Computed values

formula  symmetry  case  measured  theory  remark  result
NiCo3Fe  Cm  -2.25% biaxial strain in the (001) plane, other dimensions held  -  PBEsol  -  average nearest-neighbor distance 2.397 Å; min. Co–1NN distance 2.395 Å; longest Co bond length in the first coordination shell 2.471 Å
wurtzite AlSb  P63mc  -  -  PBEsol  -  E − EZB 6.88 meV atom⁻¹
Fe3MoSr4O12  P4/mmm  -  -  MS2  -  net magnetization 0.21 μB/atom
NaCl-type CeP  -  -  ordered moment 0.8 μB (for Ce)  LDA  -  largest local magnetic moment (spin contribution) 1.024 μ_B
AlSc3O6  Pm  -  -  SevenNet-l3i5 (machine-learned potential)  -  lowest zone-center optical phonon frequency (negative if imaginary) -72.59 cm^-1
CuNi  P-3m1  -  -  SevenNet-l3i5 (machine-learned potential)  -  enthalpy of formation 0.01 eV per atom
TiSi2O6  C222  C222 order with 67% unlike pairs  -  PBE0  -  theoretical Eg 6.98 eV
In3BP4  P-43m  -  -  PET-OMat-S (machine-learned potential)  -  theoretical Vickers hardness (Hv, empirical model) 5.965 GPa; longitudinal acoustic velocity (polycrystalline average) 5.276 km/s; shear sound speed (polycrystalline) 2.949 km/s; elastic-constant Debye temperature TD 349.3 K
ZrCu  Cm  +2.4% uniaxial strain along [100]  -  r²SCAN  -  density of states N(E) averaged over approximately EF ± 0.2 eV 0.891 states/eV per atom
Al3Ga3NAs5  Pmm2  +1.6% biaxial strain in the (001) plane, other dimensions held  -  PBE  -  average nearest-neighbor distance 2.407 Å; min. Ga–1NN distance 2.203 Å; longest Ga bond length in the first coordination shell 2.486 Å
Li3Ag3Sn2  Pmm2  +2% biaxial strain in the (001) plane, other dimensions held  -  PBE  -  density of states N(E) averaged over approximately EF ± 0.2 eV 0.271 states/eV per atom; energy relative to the unstrained structure 5.138 meV atom⁻¹; ⟨σ∥⟩ (tension positive) 2.125 GPa
Nb2S3Se  P3m1  -  -  PBE+D3(BJ)  -  V/N 19.3 A^3/atom
FeLi2F4  P4122  -  -  PBE+U  -  lattice parameter along the a axis 6.012 Å; lattice parameter c 8.582 Å
MoCrTaC3  P3m1  -  -  PBEsol  -  net magnetization 0.26 μB/atom
MoS2  -  sheet, +1.2% biaxial strain in its plane  -  HSE06@PBE  -  CBM depth below vacuum 3.93 eV
BiBa4As  Cmcm  +0.75% biaxial strain in the (100) plane  -  PET-OMAD-S (machine-learned potential)  -  energy relative to the unstrained structure 0.875 meV atom⁻¹; ⟨σ∥⟩ (tension positive) 0.459 GPa
Ir3La  R-3m  at 12 GPa  -  vdW-DF-cx  -  density of states N(E) averaged over approximately EF ± 0.4 eV 0.880 states/eV per atom
PbSi3CGe3  Pmm2  -  -  SCAN  -  density of states N(E) averaged over approximately EF ± 0.2 eV 0.011 states/eV per atom
Sc2Te3  -  sheet, +1% uniaxial strain along a shortest lattice vector  -  PBE  doubtful  electron band mass 0.52 m0
InTlMg10  C2  -3.6% biaxial strain in the (001) plane, other dimensions held  -  r²SCAN  -  theoretical Eg 0.00 eV
ordered Na0.75Li0.25Br  P-43m  -  -  PW91  -  lowest zone-center optical phonon frequency (negative if imaginary) 43.76 cm^-1; ⟨ε∞⟩ 2.386
ordered W0.6Mo0.4N  P-6m2  -  -  LDA  -  theoretical Eg 0.00 eV
α-Sn  Fd-3m  +1.6% uniaxial strain along [001], other dimensions held  -  SCAN  -  density of states N(E) averaged over approximately EF ± 0.2 eV 0.108 states/eV per atom
PdCo2Fe2  I4mm  +2.25% biaxial strain in the (100) plane  -  LDA  doubtful  density of states N(E) averaged over approximately EF ± 0.2 eV 0.867 states/eV per atom; degree of spin polarisation around EF -37.29 %
Au5Sb  R32  -  -  PET-OMAD-S (machine-learned potential)  -  enthalpy of formation 0.03 eV per atom
GaBP2  R3m  -  -  PBE+D3  -  enthalpy of formation -0.20 eV per atom
Au5Na  P6/mmm  -  -  PET-OMAD-S (machine-learned potential)  -  V/N 19.9 A^3/atom
beta-Li3Sb  -  +2.4% biaxial strain in the (111) plane, other dimensions held  -  GLLB-SC  -  directional harmonic mean hole mass ⟨1/mh*⟩⁻¹ 0.318 m0
LaScAl2O6  P-3m1  +1% biaxial strain in the (10-10) plane, other dimensions held  -  r²SCAN  -  directional harmonic mean hole mass ⟨1/mh*⟩⁻¹ 1.743 m0; energy relative to the unstrained structure 3.052 meV atom⁻¹; ⟨σ∥⟩ (tension positive) 4.040 GPa
PbTiCa2O6  P4/mmm  -  -  PBE  -  lowest zone-center optical phonon frequency (negative if imaginary) -222.9 cm^-1
PtLu2Li  Fm-3m  on the lattice of LiSc2Pt  -  r²SCAN  -  average nearest-neighbor distance 2.852 Å; average distance from the Lu site to its 8 nearest neighbors 2.852 Å
α-cristobalite SiO2  P41212  -  volume 14.27 Å³/atom (diffraction)  PBE  -  V/N 15.4 A^3/atom